{"compound": "Hf1 Mo1 Ti1", "space_group": "#74", "method": "r²SCAN", "atomic volume [Å^3/atom]": 18.1}
{"compound": "As1 Ru1 Te1", "space_group": "#14", "method": "r²SCAN", "remark": "without LO-TO splitting", "ω_max(Γ) [1/cm]": 264}
{"compound": "Cd1 Mg1 Pd2", "space_group": "#225", "method": "r²SCAN", "enthalpy of formation [eV per atom]": -0.59}
{"compound": "H3 Ir1 Li4", "space_group": "#166", "method": "r²SCAN", "theoretical density [g cm⁻³]": 5.18, "formation energy ΔEcp relative to the most competing phases [meV/atom]": 19, "N(EF) [per eV per atom]": 0.14}
{"compound": "Ca1 Li1 N1", "space_group": "#62", "method": "a fit to the RPA's screening (on r²SCAN's bands)", "screening wavenumber [Å⁻¹]": 1.26}
{"compound": "Co4 Ge2 Sc1 Si2 Y1", "space_group": "#123", "method": "r²SCAN", "atomic volume [Å^3/atom]": 14.5}
{"compound": "In4 Pt1 Sr1", "space_group": "#63", "method": "r²SCAN", "atomic volume [Å^3/atom]": 24.6}
{"compound": "Mg2 Si1", "space_group": "#189", "expt.": "Mg2 Si1 (Fm-3m): volume 21.34 Å³/atom (diffraction)", "method": "r²SCAN", "atomic volume [Å^3/atom]": 19.5}
{"compound": "Sr2TiTaO6", "space_group": "I4/m", "method": "PBEsol, quasi-harmonic to first order", "average linear thermal expansion coefficient at room temperature (PBEsol) [ppm/°C]": 10.1, "linear thermal expansivity α averaged from 300 K to 1000 K using the PBEsol functional [ppm/°C]": 11.4, "thermodynamic Gruneisen parameter γth from PBEsol at room temperature": 1.94}
{"compound": "Ge3 In1 Si6", "space_group": "#119", "system": "nonmagnetic calculation", "method": "r²SCAN", "theoretical density [g cm⁻³]": 3.77, "cohesive energy of the solid [eV per atom]": 4.15, "N(EF) [per eV per atom]": 0.08}
{"compound": "Li25Lu6Ir5", "space_group": "P4/mmm", "system": "wavelength: 633, thickness: 10", "method": "r²SCAN", "colour coordinate b*": 17, "CIELAB chroma": 17, "solar absorptance of a flat surface [%]": 26, "luminous transmittance in daylight (10 nm film) [%]": 60, "width of the hyperbolic energy window [eV]": 0.00, "variation of reflectance R with polarisation at 633 nm [points]": 3}
{"compound": "As1 Co1 Mn1", "space_group": "#62", "method": "r²SCAN, from the Fermi surface", "mean plasma frequency [eV]": 1.31}
{"compound": "Cs2 H6 Hg1 Pd1", "space_group": "#139", "method": "r²SCAN", "theoretical density [g cm⁻³]": 5.34, "formation energy ΔEcp relative to the most competing phases [meV/atom]": 70, "cohesive energy of the solid [eV per atom]": 2.19}
{"compound": "Ba4 Nb2 O9", "space_group": "#176", "method": "r²SCAN+rVV10", "net magnetic moment μ [μB per atom]": 0.00}
{"compound": "C11b NbSi2", "expt.": "NbSi2 (P6222): band gap 0 eV (a metal, no gap)", "method": "r²SCAN", "computed band gap Eg [eV]": 0.00}
{"compound": "K2 Pb2 Se3", "space_group": "#146", "method": "r²SCAN", "theoretical density [g cm⁻³]": 5.28, "cohesive energy of the solid [eV per atom]": 3.09}
{"compound": "Co3 Lu1 O6", "space_group": "#62", "method": "r²SCAN", "theoretical density [g cm⁻³]": 7.94, "formation energy ΔEcp relative to the most competing phases [meV/atom]": 13, "cohesive energy of the solid [eV per atom]": 5.50}
{"compound": "F6 Na1 P1", "space_group": "#148", "method": "HSE", "computed minimum direct energy gap [eV]": 10.21}
{"compound": "Bi2 Ru1 Zr6", "space_group": "#189", "method": "r²SCAN", "current spin polarization (I_maj − I_min)/(I_maj + I_min) [%]": 0.0, "min. plasma freq. over all directions [eV]": 1.83, "maximum plasma frequency over all directions [eV]": 4.36, "bulk resistivity times mean free path, ρ0λ [10⁻¹⁶ Ω m²]": 18.2, "ρλ along the best axis [10⁻¹⁶ Ω m²]": 8.8, "product of bulk resistivity and mean free path along the least favourable axis [10⁻¹⁶ Ω m²]": 39.3}
{"compound": "Ba2 S4 Zr1", "space_group": "#139", "system": "start: r²SCAN", "method": "GW (G0W0 from r²SCAN)", "computed band gap Eg [eV]": 1.78}
{"compound": "F6 Li2 Zr1", "space_group": "#136", "method": "r²SCAN", "enthalpy of formation [eV per atom]": -3.67}
{"compound": "NaZr2N3", "space_group": "P-3m1", "method": "r²SCAN", "enthalpy of formation [eV per atom]": -1.60}
{"compound": "Ag2 K1 P1", "space_group": "#70", "method": "r²SCAN+rVV10", "atomic volume [Å^3/atom]": 29.5}
{"compound": "HoAuCd", "space_group": "P-62m", "method": "r²SCAN", "remark": "4f levels left out", "computed band gap Eg [eV]": 0.00}
{"compound": "In1 Li1 Zn1", "space_group": "#62", "method": "r²SCAN, for the best-conducting or the mean polarisation", "lowest plasmon energy (best-conducting or mean polarization) [eV]": 11.54}
{"compound": "B1 C1 Y1", "space_group": "#63", "method": "r²SCAN", "theoretical density [g cm⁻³]": 4.76, "formation energy ΔEcp relative to the most competing phases [meV/atom]": 55, "N(EF) [per eV per atom]": 0.19}
{"compound": "Hf3Se2S7", "space_group": "P-1", "method": "r²SCAN", "electron effective mass [mₑ]": 0.22}
{"compound": "Li2 Pd1 Sb1", "space_group": "#216", "method": "r²SCAN", "e-ph-limited resistivity at room temperature, minimised over current direction [micro-ohm cm]": 14.22, "resistivity anisotropy ρ_max/ρ_min": 1.00, "phonon contribution to the resistivity at 77 K (Ziman formula, r2SCAN meta-GGA) [micro-ohm cm]": 2.61, "phonon-limited (1/ρ)(dρ/dT) at room temperature from r2SCAN [% per K]": 0.359, "r2SCAN Drude scattering time τ at room temperature [fs]": 9.5, "ħω_p (r²SCAN) [eV]": 6.02}
{"compound": "Y2Mg2ZnN4", "space_group": "R-3m", "system": "temperature: 300", "method": "Boltzmann equation in PET-MAD, on a structure that the potential relaxed and DFT didn't", "Tr(κL)/3 at room temperature (BTE, ML interatomic potential) [W m⁻¹ K⁻¹]": 9.47, "lattice thermal conductivity (LTC) along the highest-LTC direction, MLFF-based BTE, 300 K [W m⁻¹ K⁻¹]": 11.52, "lattice thermal conductivity along the least conductive direction at room temperature (BTE, machine-learned potential) [W m⁻¹ K⁻¹]": 5.37, "κL anisotropy (max/min) at room temperature from the phonon BTE with an ML potential": 2.15, "MLIP-BTE average κ_lat at room temperature with no isotope scattering [W m⁻¹ K⁻¹]": 9.74, "average phonon linewidth-to-frequency ratio at room temperature from the Boltzmann transport equation with a machine-learned interatomic potential [%]": 1.3}
{"compound": "Be1 Ge1 O4 Pb1", "space_group": "#8", "method": "r²SCAN, of the electrons alone, at long wavelengths", "RI": 1.938, "birefringence δ": 0.064}
{"compound": "C3 N6 Sc2", "space_group": "#12", "system": "gap: HSE06, wavelength: 589, thickness: 500", "method": "an independent-particle absorption spectrum (r²SCAN, shifted to HSE06's gap)", "remark": "on HSE06's gap", "α at λ = 589 nm [per μm]": 0.00, "theoretical maximum solar cell efficiency for a film 500 nm thick [%]": 0.0, "index of refraction at 589 nm": 2.13, "589 nm birefringence": 0.882, "Abbe value": 17.8}
{"compound": "Cl3 Li1 Sn1", "space_group": "#148", "method": "GGA-PBE", "computed minimum direct energy gap [eV]": 3.22}